Computed values

Task: estimate the r²SCAN result for Na4Zn3Ni9O16 (space group P-1).
Answer: V/N 9.4 Å3/atom

Q: What does r²SCAN give for Ti2Nb3S2 (space group #139)?
A: The current spin polarization (I_maj − I_min)/(I_maj + I_min) is 0.0 %, the minimum plasma energy ħω_p over all directions is 1.03 eV, the maximum plasma frequency over all directions is 5.20 eV, the ρ × λ is 13.5 10⁻¹⁶ Ω m², the resistivity scaling figure of merit ρλ (best axis) is 9.2 10⁻¹⁶ Ω m² and the resistivity–mean free path product along the least favorable axis is 184.6 10⁻¹⁶ Ω m².

Q: What does r2SCAN+D4 give for 3R-ZrCl2 (space group R3m)?
A: The theoretical density is 4.10 g/cc and the E_hull (compound itself excluded from the hull) is -90 meV/atom.

Q: What does r²SCAN give for W3NiP4 (space group #160)?
A: The net spin moment is 0.00 μB/atom.

Task: estimate the r²SCAN result for Cu2Be (space group #164).
Answer: V/N 10.4 Å3/atom

Q: What does G0W0 from r2SCAN give for Cs2Zr3O7 (space group #2) (gap: G0W0)?
A: The computed minimum direct G0W0 band gap without excitonic effects is 6.32 eV.

Q: What does r2SCAN+rVV10 give for K2SiP2 (space group Ibam)?
A: The mean refractive index change per unit pressure is 11.93 10⁻³ per GPa, the maximum stress-optic coefficient is 28.49 per TPa, the largest longitudinal-mode acousto-optic figure of merit is 18 10⁻¹⁵ s³/kg and the Brillouin figure (n⁷p²/ρv)_max is 976.1 10⁻⁹ m² s/kg.

Q: What does r²SCAN give for TlGa2Cl7 (space group #5)?
A: The net spin moment is 0.00 μB/atom.

Task: estimate the r2SCAN, of the electrons alone, at long wavelengths result for plumbous chloride (PbCl2) (space group #225).
Answer: refractive index 2.062 and birefringence magnitude 0.000
Experiment gives PbCl2 (phase not stated) a refractive index of 2.2 (yellow light).

Q: What does r2SCAN+rVV10 give for neodymium oxide bromide (NdOBr) (space group #129)?
A: The V/N is 20.4 Å3/atom.
In the lab, it shows a volume of 20.49 Å³/atom (diffraction).

Q: What does r2SCAN+rVV10 with independent particles and HSE06's gap, at long wavelengths give for GeAsSe (space group C2/m) (gap: HSE06, wavelength: 589, thickness: 500)?
A: The index of refraction n(λ → ∞) at the independent-particle level is 2.85 and the static birefringence Δn (IPA) is 0.338.

Task: estimate the HSE result for Tl2SnF4 (space group #42).
Answer: computed smallest valence-to-conduction band separation at the same k-point 2.88 eV

Task: estimate the r²SCAN result for WOs (space group #62).
Answer: formation energy 0.11 eV per atom

Q: What does r²SCAN give for LaOsPO (space group #129)?
A: The theoretical density is 8.92 g/cc, the E_hull (compound itself excluded from the hull) is -98 meV/atom, the cohesion energy is 6.66 eV per atom and the Fermi-level density of states is 0.18 per eV per atom.

Q: What does r2SCAN+rVV10 give for CsAuIBr2 (space group #139)?
A: The DOS effective mass of electrons mde is 1.54 m_e, the m*e along the lightest axis is 0.16 m_e, the CB to CB+1 separation ΔE at the CBM k-point is 2.74 eV, the density of states effective mass of holes mdh is 0.89 m_e, the minimum eigenvalue of the hole effective-mass tensor is 0.16 m_e and the maximum eigenvalue of the hole effective-mass tensor is 1.38 m_e.

Task: estimate the optB86b-vdW result for Ba2P (space group #166).
Answer: V/N 47.9 Å3/atom

Q: What does r2SCAN+rVV10 give for CsLiSn2O3 (space group #167)?
A: The maximum eigenvalue of the hole effective-mass tensor is 0.59 m_e, the energy separation between the highest and second-highest valence bands at the VBM k-point is 1.03 eV, the smallest splitting between the lowest and next conduction bands near the conduction band minimum is 0.80 eV and the smallest separation ΔE_min to the next band for near-edge hole states is 0.79 eV.

Q: What does DD-r2SCANH with spin-orbit coupling give for Hg2ZnTe2I2 (space group #1)?
A: The computed bandgap is 2.14 eV.

Task: estimate the PBEsol, from the optical spectrum result for Li2CaMg2Tl5 (space group P4/mmm) (wavelength: 300, thickness: 10).
Answer: intraband plasma energy ħω_p 6.88 eV

Task: estimate the r²SCAN result for Nb2CuBe2 (space group #127).
Answer: formation energy -0.11 eV per atom

Q: What does r²SCAN give for NaTlO2 (space group #166)?
A: The electron effective mass is 0.27 m_e.

Q: What does isotropic Eliashberg theory in PBEsol give for Sc2TcRh (space group #225)?
A: The isotropic Eliashberg Tc is 0.6 K.

Task: estimate the r²SCAN result for Ca2TiO4 (space group Pnma).
Answer: ε_inf 3.26, lowest Γ-point optical vibrational wavenumber 69 cm^-1, wavenumber of the highest vibrational mode at the Brillouin zone center with TO–LO splitting 824 cm^-1 and mean wavenumber of the polar vibrational modes 295 cm^-1

Task: estimate the r2SCAN+D3 result for Rb2Zn4As3H (space group #164).
Answer: net spin moment 0.00 μB/atom